Calculated properties

- PbMg4Se5 [Imm2], on the lattice of PbCd4Se5: hybrid DFT (HSE06) theoretical lowest direct bandgap 2.625 eV
- Ir2TiAl4 [R-3m]: DFT (PBEsol) (remark: without LO-TO splitting) maximum zone-center phonon frequency (no LO-TO splitting) 391 cm⁻¹
- RuSn2 [#140]: GAM volume per atom 19.7 Å³/atom; vs experiment: volume = 19.37 Å³/atom (diffraction)
- CuAl2Se3Br [Cm], on the lattice of CuAl2Se3I: DFT (r2SCAN) mean nearest-neighbor separation 2.380 Å, average nearest-neighbor distance at the 2-coordinate Br site 2.462 Å
- L12 Pd3V, +2.4% biaxial strain parallel to (111), zero out-of-plane strain: hybrid DFT (HSE06) (remark: not the ground state) lowest optical phonon frequency at Γ (imaginary shown as negative) 103.0 cm⁻¹
- MgHg3S3Se [R3m]: GAM volume per atom 27.8 Å³/atom
- Br6Li2NaP [#148]: hybrid DFT (HSE06) theoretical lowest direct bandgap 3.690 eV, m_h* (harmonic average over directions) 2.964 m₀
- AgCu2Sr [#166]: WC average DOS within approximately ±0.2 eV of the Fermi level 0.399 states/eV per atom, average v_F 7.100 10⁵ m/s
- HfMoTa2 [#123], constrained to the TiTa2Mo lattice: DFT (r2SCAN) bulk resistivity at room temperature 20.0 micro-ohm cm
- AlCl6La [#225]: DD-RSH-CAM (remark: doubtful: the k-points may have missed a band edge, or a crossing of bands) theoretical lowest direct bandgap 7.569 eV
- NbRh [#123], strained +1.2% in shear between [100] and [001]: CHGNet 0.3.0 (machine-learned potential) (remark: without LO-TO splitting) maximum zone-center phonon frequency (no LO-TO splitting) 129 cm⁻¹
- F6FePb [#148], constrained to the FeSnF6 lattice: r²SCAN+rVV10 net magnetic moment μ 0.51 Bohr magnetons per atom
- PdTe5 [#10]: HISS+SOC theoretical VBM–CBM gap 0.00 eV
- Ba2PbS3 [P-3m1]: SCAN+rVV10 volume per atom 30.4 Å³/atom
- Cd2S3Se3Zn4 [#156], (10-10) in-plane biaxial strain of +1%: hybrid DFT (HSE06) volume per atom 23.6 Å³/atom
- GaO4Sb [#13]: OFR2 average electron effective mass 0.20 m₀